Computed values

## Ge3C in #164, Sb at the Ge position (Sb_{Ge}) (next to 4 Ge), substitution level 1/24
GFN1-xTB (tight binding) results
near-Fermi-level density of states (DOS, window half-width ≈ 0.4 eV): 0.148 states/eV per atom

## α-molybdenum(VI) oxide in #62, sheet, layer number N = 1
PBE0@PBE results
computed electronic band gap: 3.93 eV
experiment: bulk MoO3 (orthorhombic alpha-MoO3, Pnma): band gap = 3.2 eV

## MnPdGe in P-62m
DFT (LDA) results
heat of formation: -0.18 eV per atom

## rock-salt ScN in Fm-3m, (001) surface, 20.3 Å film
DFT-PBE results
near-Fermi-level density of states (DOS, window half-width ≈ 0.2 eV): 0.017 states/eV per atom